DFT results

P₃Cl₁₄Br (I4/m) (-3% strain along the [110] axis, no transverse cell relaxation) was studied in DFT-r2SCAN, where its mean electron mass equals 0.88 electron masses. C14 TaCo₂ (P6₃/mmc) ((101̄0) plane strained biaxially by +3.6%, remaining dimensions unchanged) was studied in DFT-r2SCAN, where its density of states within about 0.4 eV of the Fermi level equals 1.456 states/eV per atom, its energy relative to the unstrained cell equals 55.78 meV/atom and its mean in-plane stress, positive in tension equals 18.59 GPa. Zr₄MnCu (P4/mmm) was studied in DFT-PBEsol, where its density equals 7.387 g/cm³, its mean distance to the nearest neighbour equals 2.773 Å, its lattice constant a equals 3.177 Å, its lattice constant c equals 10.77 Å and its mean distance from the Zr site to its first shell of neighbours equals 3.058 Å. BaMgSeSO₈ (R3) (under 2.5 GPa pressure) was studied in CHGNet 0.3.0 (machine-learned potential), where its volume equals 13.3 Å³ per atom. Within DFT-HSE06, Ag₂CdTiSSe₃ (Amm2) is found to have a calculated smallest direct gap of 1.326 eV. CuAgSi₄As₆ (Cm) was studied in SG4, where its energy of formation equals 0.03 eV per atom. Within r²SCAN+D3(BJ), C₈H₆S₂ (P2₁/c) (remark: doubtful) is found to have a mean electron mass of 2.84 electron masses. Li₆WO₆ (R3̄) (fixed Li₆UO₆ cell) was studied in DFT-PBEsol (remark: without LO-TO splitting), where its top optical phonon equals 734 cm⁻¹. Ru₂SiGe (Fm3̄m) was studied in DFT-r2SCAN, where its density equals 9.651 g/cm³ and its mean distance to the nearest neighbour equals 2.567 Å. Within HSE06+D3(BJ), C₁₄H₂₀MnN₂S₁₀ (P1̄) is found to have a hole mass (harmonic mean over directions) of 1.547 m_e, a shear modulus (Hill average) of 4.79 GPa, a Young's modulus (Hill average) of 12.52 GPa, a largest spin moment on one atom of 4.567 μB and a Poisson's ratio (Hill average) of 0.306. Mg₂Zn₄Se₅Te (Cm) (+1% biaxial strain parallel to (100)) was studied in DFT-HSE06, where its lattice constant a equals 21.41 Å, its lattice constant b equals 4.186 Å, its lattice constant c equals 7.239 Å, its density equals 4.524 g/cm³, its mean distance to the nearest neighbour equals 2.515 Å and its shortest distance from Mg to its first shell of neighbours equals 2.553 Å. Within DFT-HSE06, Hg₃SnSeTe₃ (R3m) (remark: doubtful: it includes the strain energy of another functional's geometry) is found to have an energy of formation of -0.15 eV per atom. ZnHfO₃ (R3̄) was studied in mTASK, where its calculated band gap equals 6.07 eV. La4Au3Ge (Pmm2) was studied in DFT-PBEsol (remark: without LO-TO splitting), where its top optical phonon equals 146 cm⁻¹. Within DFT-r2SCAN, ScInN₂ (P3m1) is found to have an energy of formation of -1.04 eV per atom. C₁₆H₁₁IO (P1) was studied in r²SCAN+D3(BJ), where its longest distance from C to its first shell of neighbours equals 1.504 Å. Within OFR2, V₂CSb (P6₃/mmc) is found to have an energy of formation of -0.38 eV per atom. Within N12, La2PtAs2 (P63/mmc) is found to have a density of states within about 0.2 eV of the Fermi level of 0.194 states/eV per atom. NbNiSi (Imm2) was studied in vdW-DF-cx, where its density of states within about 0.2 eV of the Fermi level equals 0.484 states/eV per atom. Within DFT-r2SCAN, Cs2Cu2Cd2Se3S (Cm) is found to have a hole mass (harmonic mean over directions) of 1.296 m_e. Within r²SCAN+SOC, Mo₂NiPt (Pmm2) (under 2 GPa pressure) is found to have a density of states within about 0.2 eV of the Fermi level of 0.763 states/eV per atom and a mean Fermi velocity of 3.398 10⁵ m/s. rhombohedral BiAlO₃ (R3c) (+1% biaxial strain parallel to (101̄0)) was studied in DFT-HSE06, where its lattice constant c equals 13.49 Å, its density equals 8.379 g/cm³, its mean distance to the nearest neighbour equals 1.943 Å, its shortest distance from Bi to its first shell of neighbours equals 2.243 Å, its longest distance from Bi to its first shell of neighbours equals 2.612 Å and its strain normal to the (10-10) plane equals -0.555 %. When unstrained BiAlO3 (R3c) is measured, a = 5.375, c = 13.391 Å (powder). When unstrained BiAlO3 (perovskite, R3c) is measured, the density is 8.201 g/cm³ (from unit-cell volume). Within DFT-PBEsol, Pb₃In₂O₆ (I4/mmm) is found to have a hole mass (harmonic mean over directions) of 1.184 m_e and a median energy of the optical transitions of 4.455 eV. Within r²SCAN+rVV10, Fe₇Ni (Fm3̄m) (remark: not the ground state) is found to have a volume of 11.8 Å³ per atom.